Simulation summary

CsMnBr₃ [P6₃/mmc]; HSE06 (remark: not the ground state); average volume per atom 34.6 Å^3/atom; vs expt.: volume = 32.76 Å³/atom (diffraction)
Zr₂Mn₂Co₂SnPb [Pmn2₁], 2/2 superlattice; PBEsol (remark: doubtful: the cells may be in different spin or electronic states, so their differences needn't come from the stated change); average volume per atom 15.5 Å^3/atom
HfGeO4 [I41/amd]; r2SCAN; average volume per atom 11.5 Å^3/atom; vs expt.: HfGeO4 (I41/a): volume = 10.34 Å³/atom (diffraction)
BaAg₂ [P6/mmm]; PBEsol; average volume per atom 28.2 Å^3/atom; vs expt.: BaAg2 (Imma): volume = 27.99 Å³/atom (293 K, diffraction)
cubic antiperovskite Ca₃GeO; SevenNet-l3i5+D3(BJ) (machine-learned potential); average volume per atom 20.6 Å^3/atom; vs expt.: volume = 21.14 Å³/atom (diffraction)
PdCuTe₂Se₂ [P2/m], 3/3 superlattice; HSE06; average volume per atom 21.6 Å^3/atom
Mo [P6/mmm]; r2SCAN; average volume per atom 16.0 Å^3/atom; vs expt.: Mo (Im-3m): volume = 15.58 Å³/atom (diffraction)
Sc₂AsS [R3̄m]; PBEsol; average volume per atom 18.4 Å^3/atom
Fe₆AlGa [Pmmm], 3/3 superlattice; PBEsol; average volume per atom 11.4 Å^3/atom
MnNbCo₄ [Pmma], 2/2 superlattice; MACE-MPA-0 (machine-learned potential); average volume per atom 12.4 Å^3/atom
Co₂HfSiGe [I4mm], 3/3 superlattice; r2SCAN; average volume per atom 13.6 Å^3/atom
MgSnO₃ [Cmcm]; PBEsol; average volume per atom 10.9 Å^3/atom